DFT results

Task: estimate the r²SCAN result for Ti2ZnN (space group P63/mmc) (+1% biaxial strain in the (0001) plane) (remark: without LO-TO splitting).
Answer: highest zone-center phonon frequency 599 cm⁻¹

Task: estimate the PBEsol result for SnZrSiGeO7 (space group P1).
Answer: volume 13 Å³ per atom

Q: What does r²SCAN give for AuAsO2 (space group P21/m) (+1.6% (001) biaxial strain) (remark: doubtful: this method may have relaxed the cell to another structure than the given one)?
A: The lowest optical phonon at the zone centre (negative if imaginary) is 65.58 cm⁻¹ and the mean electronic relative permittivity is 6.199.

Task: estimate the HSE06 result for WTaS3Se (space group P3m1) (remark: doubtful: it includes the strain energy of another functional's geometry).
Answer: formation energy -0.8 eV per atom

Task: estimate the HSE06 result for MoP2 (space group C2/m) (under 12 GPa) (remark: without LO-TO splitting).
Answer: highest zone-center phonon frequency 559 cm⁻¹

Q: What does HISS give for Au4BC (space group P4/mmm)?
A: The volume is 15 Å³ per atom.

Task: estimate the r²SCAN result for Ag4Cd (space group Immm) (fixed Ag4Zn cell).
Answer: mean distance to the nearest neighbour 2.851 Å and mean distance from the Cd site to its 12 nearest neighbours 2.878 Å

Task: estimate the PBEsol result for Mg8Te7O (space group P3m1).
Answer: bulk modulus 40 GPa

As measured, GaP (P63mc) has a band gap of 2.19 eV (nanostructure, film, 10 K, photoluminescence excitation).
Q: What does QSGW give for wurtzite GaP?
A: The computed band gap is 2.5 eV.

Q: What does PET-MAD-S 1.6 (machine-learned potential) give for In6Sb3Te2Se (space group C2/m)?
A: The volume is 28 Å³ per atom.

Q: What does LDA+SOC give for K2ZnSiTe4 (space group I-42m)?
A: The computed band gap is 0.7 eV.

Experiment gives unstrained MnP4 (P-1) a volume of 14.61 Å³/atom (diffraction).
Task: estimate the HSE06 result for 2-MnP4 (-1% (010) biaxial strain).
Answer: volume 14 Å³ per atom